Computed values

Calculations on Rb2CrCl4 (Cmce, orthorhombic) with DFT-PBE yield a computed least direct gap of 0.61 eV.
With DFT-HSE06, we obtain for IrPTe (P213) a computed least direct gap of 2.23 eV.
With DFT-HSE06, we obtain for Na2ZnSiS4 (Pc, monoclinic) a computed least direct gap of 4.46 eV.
Calculations on Ni5V2O12 (P-1) with DFT-HSE06 yield a computed least direct gap of 2.27 eV.
With DFT-HSE06, we obtain for InBr (Fm-3m, cubic) a computed least direct gap of 1.77 eV. When InBr (Cmcm) is measured, the smallest direct gap is 2.33 eV (2 K, polarised reflection).
With DFT-r2SCAN, we obtain for K4(CO3)(O2) (Cm, monoclinic) a computed least direct gap of 2.90 eV.
With DFT-HSE06, we obtain for Rb2Tl8S5 (I422) a computed least direct gap of 0.73 eV.
With HSEsol, we obtain for RbAgTe (P4/nmm, tetragonal) a computed least direct gap of 1.54 eV, a density of 5.60 g/cm³ and an energy above competing phases of 32 meV/atom.
Calculations on CuCoP2S6 (P-31c) with DFT-HSE06 yield a computed least direct gap of 1.44 eV.
Calculations on Mn2MoCl7 (C2, monoclinic) with r²SCAN+rVV10 yield a computed least direct gap of 2.01 eV.
With DFT-HSE06, we obtain for BiTaO4 (P21) a computed least direct gap of 4.05 eV. When BiTaO4 (P-1) is measured, the band gap is 2.77 eV (powder, UV-visible diffuse reflectance).
Calculations on Tl6SnI10 (R3, rhombohedral) with DFT-HSE06 yield a computed least direct gap of 2.01 eV.
Calculations on CsLiCdS2 (I-4m2, tetragonal) with DFT-HSE06 yield a computed least direct gap of 3.19 eV.
Calculations on AcICl3 (P-1) with DFT-HSE06 yield a computed least direct gap of 2.73 eV.
Calculations on CuB9N9I (P-6, hexagonal) with DFT-HSE06 yield a computed least direct gap of 3.04 eV.
With DFT-HSE06, we obtain for HgAl2Te4 (I-42m, tetragonal) a computed least direct gap of 1.94 eV.